Simulation summary

When trigonal GeSi₃O₈ [P3] (at 1.5 GPa) is calculated with rigid-ion Morse (force field), the volume is 17.3 Å³/atom.
Measurements on FeO (Fm-3m) find a volume of 10.12 Å³/atom (298 K, diffraction). When wüstite (FeO) (started as rocksalt) is calculated with DFT (PBE), the volume is 10.0 Å³/atom.
In the lab, TaNi2 (I4/mmm) at ambient pressure shows a volume of 13.23 Å³/atom (diffraction). When tetragonal TaNi₂ [I4/mmm] (at 6 GPa) is calculated with PET-OMAD-S (machine-learned potential), the volume is 12.4 Å³/atom.
Experiment gives GeSe (Pnma) at ambient pressure a volume of 22.91 Å³/atom (diffraction). We ran PET-OMat-S (machine-learned potential) on hexagonal GeSe [P6₃mc] (at 2 GPa) and found that its volume is 27.7 Å³/atom.
We ran DFT (PBEsol) on trigonal InAl₂ [P3̄m1] and found that its volume is 19.6 Å³/atom.
We ran PBE+D3(BJ) on trigonal Hf₄ZrSe₉Te [P3m1] and found that its volume is 24.6 Å³/atom.
When monoclinic RhCu₂Al₆ [C2/m] (at 5 GPa) is calculated with DFT (PBE), the volume is 15.9 Å³/atom.
In experiments on AgAlTe2 (I-42d) at ambient pressure, the volume is 29.31 Å³/atom (diffraction). We ran DFT (PBE) on tetragonal AgAlTe₂ [P4̄m2] (at 1 GPa) and found that its volume is 30.7 Å³/atom.
We ran DFT (PBE) on orthorhombic Fe₂Co₃Au₃ [Pmmm] (at 8 GPa) and found that its volume is 13.3 Å³/atom.
In experiments on AlN (P63mc), the volume is 10.43 Å³/atom (diffraction). When cubic AlN [F4̄3m] is calculated with PET-OMat-S (machine-learned potential), the volume is 10.7 Å³/atom.
In the lab, Li2S (Fm-3m) shows a volume of 15.62 Å³/atom (diffraction). We ran DFT (PBEsol) on cubic Li₂S and found that its volume is 15.1 Å³/atom.
When tetragonal Hf₃GeO₈ [P4̄m2] is calculated with r²SCAN+SOC, the volume is 10.9 Å³/atom.
When ZnAuAlO4 [R3m] (at 16 GPa) is calculated with DFT (PBEsol), the volume is 10.5 Å³/atom.
We ran PET-OMat-S (machine-learned potential) on tetragonal KMgP [P4/nmm] and found that its volume is 25.4 Å³/atom.
When unstrained Hf (P63/mmc) is measured, the volume is 22.35 Å³/atom (diffraction). When alpha-Hf (+1.5% biaxial strain in the (10-10) plane) is calculated with DFT (PBEsol), the volume is 21.9 Å³/atom.
We ran DFT (PBEsol) on tetragonal InGa₄Sb₅ [I4̄] and found that its volume is 29.7 Å³/atom.
We ran DFT (PBEsol) on rhombohedral NaTiNBr [R3m] and found that its volume is 15.8 Å³/atom.
We ran PET-OMat-S (machine-learned potential) on hexagonal TaNbCo₄ [P6̄m2] (+1% biaxial strain in the (0001) plane) and found that its volume is 12.8 Å³/atom.
We ran DFT (PBEsol) on orthorhombic TiFeO₄ [C222] (+1.5% uniaxial strain along [110]) and found that its volume is 10.8 Å³/atom.
Experiment gives unstrained Cr2Te3 (P-31c) a volume of 24.27 Å³/atom (diffraction). When rhombohedral Cr₂Te₃ [R3̄] (+0.5% biaxial strain in the (11-20) plane) is calculated with DFT (PBEsol), the volume is 23.8 Å³/atom.
Experimentally, CsPbI2Br (P21/m) has a volume of 48.16 Å³/atom (295 K, diffraction). When CsPbI₂Br perovskite [P4/mmm] is calculated with DFT (PBEsol), the volume is 46.2 Å³/atom.
When rhombohedral LiScF₄ [R3̄m] is calculated with PET-OMat-S (machine-learned potential), the volume is 11.5 Å³/atom.
Experimentally, unstrained NiGe (Pnma) has a volume of 13.40 Å³/atom (diffraction). We ran CHGNet 0.3.0 (machine-learned potential) on orthorhombic NiGe (-1.6% uniaxial strain along [100]) and found that its volume is 13.7 Å³/atom.
When ZrS2 [P21/c] is calculated with DFT (PBEsol), the volume is 19.9 Å³/atom.
In experiments on NiSi2 (Fm-3m), the volume is 13.17 Å³/atom (diffraction). When CaF2-type NiSi₂ is calculated with CHGNet 0.3.0 (machine-learned potential), the volume is 13.1 Å³/atom.
We ran DFT-LDA on SnGe3 [P-4m2] (+1% uniaxial strain along [110]) and found that its volume is 25.0 Å³/atom.
When monoclinic HfSi₂O₆ [C2] is calculated with DFT (PBE), the volume is 15.3 Å³/atom.
We ran DFT (PBEsol) on tetragonal BaCo₂As₂ [I4/mmm] (+4.5% biaxial strain in the (001) plane) and found that its volume is 19.2 Å³/atom.
When hexagonal KSr₂AsBr₂ [P6̄m2] is calculated with SCAN, the volume is 34.0 Å³/atom.
We ran MACE-MPA-0 (machine-learned potential) on cubic BaSrNb₂O₆ [Fm3̄m] (-1.5% biaxial strain in the (001) plane) and found that its volume is 13.6 Å³/atom.
We ran rigid-ion Morse (force field) on monoclinic GeSiO₄ [C2] (at 3 GPa) and found that its volume is 14.9 Å³/atom.
We ran PBE+D3 on CuSn2ZnO4 [I4mm] and found that its volume is 16.5 Å³/atom.